First-principles data

Bi2MgSrCs2 (space group P-4m2) was studied in MACE-MPA-0 (machine-learned potential) (remark: without LO-TO splitting), where its highest zone-center phonon equals 161 cm-1.

Ti2Pt2GeSi (space group P-4m2) was studied in PBEsol (remark: doubtful), where its electron effective mass equals 0.54 m_e.

MoPt2 (space group Immm) (-1% uniaxial strain along [100]) was studied in PET-OMat-S (machine-learned potential), where its volume equals 15.3 Å³/atom. When unstrained MoPt2 (Immm) is measured, the volume is 14.77 Å³/atom (diffraction).

HfPd2Ag (space group P4/mmm) was studied in PBEsol, where its density of states within about 0.2 eV of the Fermi level equals 0.803 states/eV per atom, its mean Fermi velocity equals 3.692 10⁵ m/s, its elastic constant C11 equals 234.0 GPa, its elastic constant C12 equals 103.5 GPa, its elastic constant C13 equals 164.2 GPa and its elastic constant C33 equals 201.5 GPa.